compound & space group & system & method & atomic volume [Å^3/atom] & lab value \\
\hline
Au2 In1 Sr1 & R-3m & - & DFT-LDA & 23.7 & - \\
lead zirconate (PbZrO$_{3}$) & P2$_{1}$/m & pressurized to 16 GPa & DFT (PBEsol) & 12.3 & PbZrO3 (Pbam) at ambient pressure: volume 14.25 Å³/atom (300 K, diffraction) \\
Al1 Ba1 Ga2 Zn1 & I-4m2 & - & r2SCAN meta-GGA & 22.1 & - \\
Al3 Hf2 W1 & R-3m & +3% [0001] uniaxial strain & r2SCAN meta-GGA & 17.7 & - \\